Calculated properties

compound & symmetry & system & observed & theory & remark & result \\
\hline
Ti$_{2}$Rh$_{2}$CoCuAl$_{2}$ & P$\bar{4}$m2, #115 & - & - & DFT-LDA & - & formation energy -0.72 eV/atom \\
C$_{5}$H$_{13}$N$_{3}$O$_{3}$ & P$\bar{1}$, #2 & (001)-plane biaxial strain: -2% & unstrained C5H13N3O3 (P-1): volume = 9.02 Å³/atom (120 K, diffraction) & r2SCAN+D3(BJ) & - & volume 8.5 Å³/atom \\
In3BSb4 & P4/mmm & - & - & r2SCAN meta-GGA & doubtful & density of states within about 0.2 eV of the Fermi level 0.453 states/eV per atom \\
SiAs$_{2}$O$_{7}$ & P6$_{3}$/m, #176 & - & - & mTASK & - & electron effective mass 0.65 m_e \\
Hf4AgIn3 & I4/mmm & - & - & DFT (PBEsol) & - & formation energy -0.20 eV/atom \\
ordered CdS$_{0.2}$Te$_{0.8}$ & R$\bar{3}$m, #166 & - & - & r2SCAN meta-GGA & - & density 6.900 g/cm³; mean distance to the nearest neighbour 2.964 Å; lattice constant a 4.210 Å; lattice constant c 51.95 Å; mean distance from the Cd site to its 6 nearest neighbours 2.987 Å \\
CoCr2Se4 & C2/m & - & - & DFT (PBEsol) & - & shortest distance from Se to its first shell of neighbours 2.416 Å; longest distance from Se to its first shell of neighbours 2.561 Å \\
palladium trifluoride & R$\bar{3}$c, #167 & (10$\bar{1}$0)-plane biaxial strain: +1.2% & - & r2SCAN meta-GGA & - & density of states within about 0.2 eV of the Fermi level 0.572 states/eV per atom; energy relative to the unstrained cell 0.519 meV/atom; mean in-plane stress, positive in tension 0.906 GPa \\
LaAgOSe & P4/nmm & - & - & SevenNet-l3i5 (machine-learned potential) & - & shear modulus (Hill average) 26.73 GPa; Young's modulus (Hill average) 70.69 GPa; elastic constant C11 125.8 GPa; elastic constant C12 55.12 GPa; elastic constant C13 45.92 GPa; elastic constant C33 75.20 GPa \\
Y$_{2}$GeC & P6$_{3}$/mmc, #194 & - & - & r2SCAN meta-GGA & - & bulk modulus 89 GPa \\
B2 LuZn & Pm-3m & -0.8% biaxial strain in the (001) plane & - & CHGNet 0.3.0 (machine-learned potential) & - & energy relative to the unstrained cell 0.444 meV/atom; mean in-plane stress, positive in tension -0.419 GPa \\
Ti$_{7}$Co & Im$\bar{3}$m, #229 & - & - & r2SCAN meta-GGA & - & density 5.159 g/cm³; mean distance to the nearest neighbour 2.741 Å; lattice constant a 6.330 Å; mean distance from the Ti site to its 8 nearest neighbours 2.741 Å \\
bcc silver & - & at p = 5 GPa & Ag (Fm-3m) at ambient pressure: volume = 16.87 Å³/atom (diffraction) & r2SCAN-L & - & volume 17.0 Å³/atom \\
C16H4F6P2Te2 & P-1 & - & - & HSE06+D3 & - & electron effective mass 4.63 m_e \\
Ta$_{2}$NbIr$_{3}$In$_{3}$ & Amm2, #38 & - & - & r2SCAN meta-GGA & - & volume 17.2 Å³/atom \\
CoPd$_{2}$PtNi$_{4}$ & P4/mmm, #123 & - & - & DFT (PBEsol) & - & volume 12.2 Å³/atom \\
MnZnCu$_{2}$Te$_{4}$ & P$\bar{4}$2m, #111 & - & - & PBEsol+DMFT & not the ground state & largest lasting moment of a d shell in the paramagnet 3.781 μB; largest instantaneous moment of a d shell 3.906 μB \\
TiCoCu & I4mm, #107 & at p = 5 GPa & - & PBEsol+DMFT & - & largest lasting moment of a d shell in the paramagnet 0.403 μB; largest instantaneous moment of a d shell 1.621 μB; mass enhancement of the quasiparticles 1.516 \\
CrSeS & P3m1, #156 & - & - & r2SCAN+rVV10 & - & magnetic moment 0.74 μB/atom \\
ordered Ta$_{1.25}$Nb$_{0.75}$MnIn & I4mm, #107 & - & - & HSE06 hybrid DFT & - & density of states within about 0.4 eV of the Fermi level 0.457 states/eV per atom \\
Ba2LuInAu2Te6 & C2/m & - & - & HSE06 hybrid DFT & - & calculated smallest direct gap 0.415 eV \\
ordered K$_{0.5}$Rb$_{0.5}$UO$_{3}$ & Fm$\bar{3}$m, #225 & - & - & HSE06 hybrid DFT & - & magnetic moment 0.20 μB/atom \\
Pd$_{4}$Co$_{5}$Ni & P$\bar{6}$m2, #187 & - & - & MACE-MPA-0 (machine-learned potential) & - & shear modulus (Hill average) 66.93 GPa; Young's modulus (Hill average) 178.5 GPa; elastic constant C11 285.6 GPa; elastic constant C12 148.9 GPa; elastic constant C13 107.7 GPa; elastic constant C33 306.8 GPa \\
Ba2CoNi3P8 & P-4m2 & - & - & SevenNet-l3i5 (machine-learned potential) & - & volume 17.7 Å³/atom \\